| Compound | Space group | Functional | V/N [Å³/atom] | experiment |
|---|---|---|---|---|
| monoclinic Li₇W₅O₁₆ | Cm, no. 8 | r2SCAN+U+rVV10 | 10.5 | - |
| tetragonal LiNi₄O₅ | I4/m, no. 87 | r2SCAN+U | 8.8 | - |
| orthorhombic BaNi₁₀P₆ | Cmce, no. 64 | r2SCAN | 13.2 | - |
| hexagonal TlSc₄N₃ | P6₃/mmc, no. 194 | r2SCAN | 14.2 | - |
| trigonal Li₂SrSiO₄ | P3₁21, no. 152 | r2SCAN | 11.3 | - |
| tetragonal Cu₂BeGeTe₄ | I-4, no. 82 | HSE06 | 25.7 | - |
| orthorhombic Mn₂Rh | Cmcm, no. 63 | r2SCAN | 13.9 | - |
| orthorhombic KCu₂NbSe₄ | Ama2, no. 40 | r2SCAN | 26.2 | volume 25.42 Å³/atom (diffraction) |
| PuIn2Bi | P4/mmm | r2SCAN | 26.9 | - |
| Sr₂Sb₂O₇ weberite | - | r2SCAN | 13.7 | - |
| cubic PaCu₂In | Fm-3m, no. 225 | r2SCAN | 18.3 | - |
| tetragonal Fe₈Si | I4/mmm, no. 139 | r2SCAN | 11.6 | - |